orthorhombic Mg3ZnO2S2 (space group Pmm2) by mBEEF → mean atomic volume 13.6 Å^3/atom
cubic MnRh2Ga (space group Fm-3m), -1.5% [001] uniaxial strain by DFT-r2SCAN → mean atomic volume 13.6 Å^3/atom
SrLaTi2O6 (space group I-42m) by DFT-PBEsol → mean atomic volume 11.8 Å^3/atom
Mg6La4CuAg (space group Fmm2) by DFT-r2SCAN → mean atomic volume 26.6 Å^3/atom
cubic YAuAgAl (space group F-43m) by DFT-r2SCAN → mean atomic volume 19.5 Å^3/atom
PtSb2 (space group Fm-3m) by WC → mean atomic volume 23.6 Å^3/atom; vs measured: PtSb2 (Pa-3): volume 22.28 Å³/atom (diffraction)
monoclinic ordered GeS0.5Te1.5 (space group Cm) by r²SCAN+D3(BJ) → mean atomic volume 33.7 Å^3/atom
tetragonal La2Ru2GeSi (space group P4mm), under 6 GPa by PET-OMAD-S (machine-learned potential) → mean atomic volume 19.7 Å^3/atom
orthorhombic SrMn2NAs (space group Cmcm) by DFT-r2SCAN → mean atomic volume 17.2 Å^3/atom
rhombohedral ZnAlPSe (space group R3m), +2.4% (0001) biaxial strain by DFT-r2SCAN → mean atomic volume 22.2 Å^3/atom
cubic HgInCl (space group F-43m) by DFT (LDA) → mean atomic volume 28.3 Å^3/atom
cubic Y2IrRh (space group Fm-3m) by DFT-PBEsol → mean atomic volume 19.4 Å^3/atom
cubic ZnSn2 (space group Fm-3m) by optB88-vdW → mean atomic volume 25.9 Å^3/atom
TaMo4 (space group P-1) by DFT-HSE06 → mean atomic volume 15.9 Å^3/atom
trigonal SrPbWO6 (space group P312) by DFT-PBEsol → mean atomic volume 15.1 Å^3/atom
tetragonal Ti4IrAg (space group P4/mmm), under 4 GPa by vdW-DF3-opt2 → mean atomic volume 15.7 Å^3/atom
orthorhombic Ni4CuAgAl2 (space group Cmmm) by HISS → mean atomic volume 12.0 Å^3/atom
orthorhombic Zr2Mo2CN3 (space group Cmmm) by MS-B86bl → mean atomic volume 11.3 Å^3/atom
Ga2InAsSb2 (space group Imm2) by DFT (LDA) → mean atomic volume 27.8 Å^3/atom
monoclinic Tl2BaSn2Te4 (space group C2/m) by MACE-MPA-0 (machine-learned potential) → mean atomic volume 38.2 Å^3/atom
hexagonal TaRu3 (space group P6_3/mmc) by DFT-HSE06 → mean atomic volume 14.3 Å^3/atom
Zr2AgGa (space group P4/mmm) by DFT-r2SCAN → mean atomic volume 19.1 Å^3/atom
triclinic Pb2Hg4Se3S3 (space group P1), +2% (001) biaxial strain by DFT-PBEsol → mean atomic volume 29.2 Å^3/atom
IrPdCuGa (space group F-43m), -1% biaxial strain in the (001) plane by rev-vdW-DF2 → mean atomic volume 13.7 Å^3/atom
Ti3Fe2Pd (space group P4/mmm) by DFT-r2SCAN → mean atomic volume 13.6 Å^3/atom
tetragonal Na2HgTe2 (space group I4/mmm) by DFT (LDA) → mean atomic volume 33.0 Å^3/atom
cubic ordered In0.75Al0.25N (space group P-43m), -1% (001) biaxial strain by GFN1-xTB (tight binding) → mean atomic volume 15.8 Å^3/atom
cubic CsNa2As (space group Fm-3m) by DFT-HSE06 → mean atomic volume 28.8 Å^3/atom
rhombohedral In4AlP2Sb3 (space group R3m) by PET-OMAD-S (machine-learned potential) → mean atomic volume 29.6 Å^3/atom
orthorhombic AuAgIn3Sn (space group Pmm2) by GAM → mean atomic volume 27.5 Å^3/atom
monoclinic Cu2PbO2 (space group C2/c) by HISS → mean atomic volume 15.4 Å^3/atom; vs measured: volume 15.08 Å³/atom (diffraction)
Ba2ZrNbO6 (space group Fm-3m), at 6 GPa by DFT-r2SCAN → mean atomic volume 13.9 Å^3/atom